Formula  Symmetry  System  Theory  Remark  Result  experimental value
3C-gallium phosphide  -  +0.8% (001) biaxial strain  PBE  without LO-TO splitting  highest Γ-point phonon frequency 340 cm-1  unstrained GaP (F-43m): highest zone-centre phonon = 364.8 cm⁻¹ (far-infrared ellipsometry)
ordered Sn0.5Ge0.5O2  -  2D form, uniaxial ε = +1.6% along the shortest lattice translation  HSE06  -  CBM depth below vacuum 5.13 eV  -
TiAs  Fm-3m  -  PBE  -  bulk modulus 117 GPa  -
PbSrHf2O6  Fm-3m, cubic  -  MACE-MPA-0 (machine-learned potential)  -  volume 14.3 Å^3/atom  -
NbSnSSe3  P3m1, trigonal  -  rev-vdW-DF2  -  ΔEf -0.50 eV/atom  -
hexagonal close-packed thallium  -  +1% (0001) biaxial strain  PBEsol  doubtful: the k-mesh, or the interpolation on it, may be too coarse  volume 29.7 Å^3/atom  unstrained Tl (P63/mmc): volume = 28.57 Å³/atom (297 K, diffraction)
fcc titanium  -  -  TPSS  -  stiffness matrix element C44 63.46 GPa  -
InGaAl2N4  Cm  -2% biaxial strain in the (001) plane  PBE  -  harmonic mean of the directional hole effective masses 0.530 m₀; strain energy 9.698 meV atom⁻¹; half-trace of the in-plane stress tensor (compression negative) -6.439 GPa  -